Calculations on Pt5PdZn4 (P4/mmm) with GGA-PBEsol yield a mean atomic volume of 14 Å³ per atom.
Calculations on Ir4MnLa2As3 (P-4m2, tetragonal) with GGA-PBEsol (remark: not the ground state) yield a mean atomic volume of 18 Å³ per atom.
With GGA-PBEsol, we obtain for monoclinic NbTe2 (biaxial ε∥ = +3%, (010) plane) a mean atomic volume of 26 Å³ per atom. Experiment gives unstrained NbTe2 (C2/m) a volume of 26.20 Å³/atom (diffraction).
With mBEEF, we obtain for LuCuCoP2 (I-4m2) a mean atomic volume of 13 Å³ per atom.
Calculations on TaRb2FrTe4 (I-42m, tetragonal) with PET-MAD-S 1.6 (machine-learned potential) yield a mean atomic volume of 46 Å³ per atom.
Calculations on C5H11NO2 (P21/c) (at 4 GPa) with HSE06+D3(BJ) yield a mean atomic volume of 7 Å³ per atom. Experiment gives C5H11NO2 (P21/c) at ambient pressure a volume of 8.79 Å³/atom (100 K, diffraction).
With GGA-PBEsol, we obtain for CoPt2 (I4/mmm) (+1% biaxial strain in the (001) plane) a mean atomic volume of 14 Å³ per atom.
Calculations on Zn6FeIr (Pmm2, orthorhombic) with r²SCAN (remark: not the ground state) yield a mean atomic volume of 13 Å³ per atom.
With EAM (force field), we obtain for Mo2W3Ta3 (Immm, orthorhombic) a mean atomic volume of 16 Å³ per atom.
Calculations on CoAu3 (I4/mmm) with DFT-LDA (remark: not the ground state) yield a mean atomic volume of 15 Å³ per atom.
With PET-MAD-S 1.6 (machine-learned potential), we obtain for Al4Pt6CaSr (P6/mmm, hexagonal) a mean atomic volume of 18 Å³ per atom.
Calculations on Ag5Sc (C2/m, monoclinic) (biaxial ε∥ = +1%, (010) plane) with r²SCAN yield a mean atomic volume of 18 Å³ per atom.
Calculations on MnPb2NSb (P4/mmm, tetragonal) with r²SCAN (remark: not the ground state) yield a mean atomic volume of 23 Å³ per atom.
With MACE-MPA-0 (machine-learned potential), we obtain for ordered Sn0.25Si0.75O2 (C2, monoclinic) a mean atomic volume of 17 Å³ per atom.
Calculations on ordered Cd0.25Hg0.75S (R3m, rhombohedral) with GGA-PBEsol yield a mean atomic volume of 25 Å³ per atom.
Calculations on rock-salt SnS (Fm-3m, cubic) with PET-OMat-S (machine-learned potential) yield a mean atomic volume of 25 Å³ per atom. Measurements on SnS (Fm-3m) find a volume of 24.39 Å³/atom (diffraction).
With PET-OMAD-S (machine-learned potential), we obtain for ZnCaSi (P6_3/mmc, hexagonal) a mean atomic volume of 20 Å³ per atom.
With PET-OMAD-S (machine-learned potential), we obtain for NiAs-type SnIr (biaxial ε∥ = +1.5%, (11-20) plane) a mean atomic volume of 19 Å³ per atom. In the lab, unstrained SnIr (P63/mmc) shows a volume of 19.05 Å³/atom (diffraction).
With r²SCAN, we obtain for NiCs2Cl5 (P4/mmm, tetragonal) a mean atomic volume of 33 Å³ per atom.
Calculations on Ga4CuNi5 (P4/mmm, tetragonal) (biaxial ε∥ = -2.4%, (001) plane) with SOGGA yield a mean atomic volume of 11 Å³ per atom.
Calculations on GeS2 (P42/nmc) (+2% uniaxial strain along [001]) with r2SCAN+D3(BJ) yield a mean atomic volume of 23 Å³ per atom. In experiments on unstrained GeS2 (I-42d), the volume is 22.88 Å³/atom (diffraction).
Calculations on Al5Ag3 (Pmmm, orthorhombic) with PET-MAD-S 1.6 (machine-learned potential) yield a mean atomic volume of 16 Å³ per atom.
With PBE0, we obtain for PbO (Fm-3m) a mean atomic volume of 18 Å³ per atom. As measured, PbO (P4/nmm) has a volume of 19.83 Å³/atom (295 K, diffraction).
Calculations on Al6Si5 (R-3c, rhombohedral) (at p = 10 GPa) with HSE yield a mean atomic volume of 17 Å³ per atom.
Calculations on Ca2Al2O5 (Ima2) with HSE yield a mean atomic volume of 11 Å³ per atom.
With MACE-MPA-0 (machine-learned potential), we obtain for Cu3Au-type Ni3Pt (biaxial ε∥ = -1%, (111) plane) a mean atomic volume of 12 Å³ per atom.
With r²SCAN, we obtain for Ir2Ti4Si3Ge (Imma, orthorhombic) a mean atomic volume of 15 Å³ per atom.
With r²SCAN, we obtain for Ni3Sb (Pm-3m, cubic) a mean atomic volume of 13 Å³ per atom. When Ni3Sb (Pmmn) is measured, the volume is 13.02 Å³/atom (diffraction).
With PET-MAD-S 1.6 (machine-learned potential), we obtain for HgCaGe (P6_3/mmc, hexagonal) a mean atomic volume of 24 Å³ per atom.
Calculations on EuGe2-type BaSi2 with GGA-PBEsol yield a mean atomic volume of 24 Å³ per atom. In experiments on it, the volume is 25.20 Å³/atom (diffraction).
Calculations on BiSF (P6_3mc, hexagonal) with PET-MAD-S 1.6+D3(BJ) (machine-learned potential) yield a mean atomic volume of 21 Å³ per atom.
With HSE, we obtain for Mn5B2 (C2/c, monoclinic) (remark: doubtful) a mean atomic volume of 12 Å³ per atom.